First-principles data

1. cubic perovskite BaZrO3: DFT-LDA (remark: of the electrons alone, at long wavelengths) refractive index 2.22, birefringence 0.000
2. TbB4 [P4/mbm]: optB86b-vdW volume 10 Å³/atom; vs measured: volume = 10.22 Å³/atom (diffraction)
3. CsOH [Cmc21]: r²SCAN+D4 volume 18 Å³/atom
4. 1T-ZrS2: r²SCAN+rVV10 cohesive energy 5.84 eV per atom; vs measured: cohesive energy = 5.98 eV per atom (heats of formation)